{"compound": "wurtzite boron phosphide", "method": "hybrid DFT (HSE06)", "theoretical energy gap [eV]": 1.68, "lab value": "BP (F-43m): band gap 2.1 eV (indirect)"}
{"compound": "Ag₂BeS₄Sn", "space_group": "I4̄, no. 82", "method": "G0W0 with spin-orbit coupling", "theoretical energy gap [eV]": 2.16}
{"compound": "CdHgSTe", "space_group": "R3m, no. 160", "method": "hybrid DFT (HSE06)", "remark": "without spin-orbit coupling", "theoretical energy gap [eV]": 0.31}
{"compound": "Ra5Bi2O2", "space_group": "P4/mmm", "method": "r2SCAN+rVV10", "theoretical energy gap [eV]": 0.57}
{"compound": "ordered In₀.₅Ga₁.₅O₃", "space_group": "Cm, no. 8", "method": "hybrid DFT (HSE06)", "theoretical energy gap [eV]": 3.38, "lab value": "In0.5Ga1.5O3 (alloy): band gap 4.55 eV (PLD film)"}
{"compound": "wurtzite-derived beryllium silicon nitride", "method": "hybrid DFT (HSE06)", "theoretical energy gap [eV]": 6.50}
{"compound": "NbBO4", "space_group": "I41/amd", "method": "hybrid DFT (HSE06)", "theoretical energy gap [eV]": 4.29}
{"compound": "Ba₃O₇Sr₄", "space_group": "R3̄m, no. 166", "method": "DFT (r2SCAN)", "theoretical energy gap [eV]": 3.08}
{"compound": "HgMoO₄ (mercury(II) molybdate)", "space_group": "I4₁/a, no. 88", "method": "hybrid DFT (HSE06)", "theoretical energy gap [eV]": 3.03}
{"compound": "NaO₄ScTi", "space_group": "Pmc2₁, no. 26", "method": "hybrid DFT (HSE06)", "theoretical energy gap [eV]": 4.26}
{"compound": "Na₂O (sodium oxide)", "space_group": "Fm3̄m, no. 225", "method": "hybrid DFT (HSE06)", "theoretical energy gap [eV]": 3.54}
{"compound": "tetragonal Na3PS4", "space_group": "P-421c", "method": "DFT (r2SCAN)", "theoretical energy gap [eV]": 2.68, "lab value": "band gap 4.05 eV (powder, UV-vis diffuse reflectance)"}
{"compound": "Fe₃GaLi₄O₈", "space_group": "R3̄m, no. 166", "method": "hybrid DFT (HSE06)", "theoretical energy gap [eV]": 2.77}
{"compound": "AgCd₂F₅", "space_group": "P3m1, no. 156", "method": "DFT (r2SCAN)", "theoretical energy gap [eV]": 0.84}
{"compound": "ordered Sb₂Se₁.₅S₁.₅", "space_group": "Pmc2₁, no. 26", "method": "hybrid DFT (HSE06)", "theoretical energy gap [eV]": 1.71, "lab value": "Sb2Se1.5S1.5 (alloy, Pnma): band gap 1.33 eV (nanostructure, optical absorption)"}
{"compound": "HoLiO₈W₂", "space_group": "P2/c, no. 13", "method": "hybrid DFT (HSE06)", "remark": "4f levels left out", "theoretical energy gap [eV]": 5.08}
{"compound": "AlCu₂InS₄", "space_group": "I4̄, no. 82", "method": "DFT (r2SCAN)", "theoretical energy gap [eV]": 1.17}
{"compound": "MgZr2O5", "space_group": "Cmcm", "method": "hybrid DFT (HSE06)", "theoretical energy gap [eV]": 6.04}
{"compound": "Ba₃CrO₅", "space_group": "I4/mcm, no. 140", "method": "hybrid DFT (HSE06)", "theoretical energy gap [eV]": 3.21}
{"compound": "Ca₂O₄Zr", "space_group": "Pbam, no. 55", "method": "DFT (r2SCAN)", "theoretical energy gap [eV]": 4.37}
{"compound": "CGa₂Nb₃", "space_group": "P4₁32, no. 213", "method": "DFT (r2SCAN)", "theoretical energy gap [eV]": 0.00}
{"compound": "N₂SrZn₂", "space_group": "P3̄m1, no. 164", "method": "hybrid DFT (HSE06)", "theoretical energy gap [eV]": 1.65, "lab value": "band gap 1.6 eV (powder)"}
{"compound": "Al₄CoFe₂", "space_group": "I4/mmm, no. 139", "method": "DFT (r2SCAN)", "theoretical energy gap [eV]": 0.00}
{"compound": "BaGa₂Te₄", "space_group": "P4/nbm, no. 125", "method": "r2SCAN+rVV10", "theoretical energy gap [eV]": 0.78}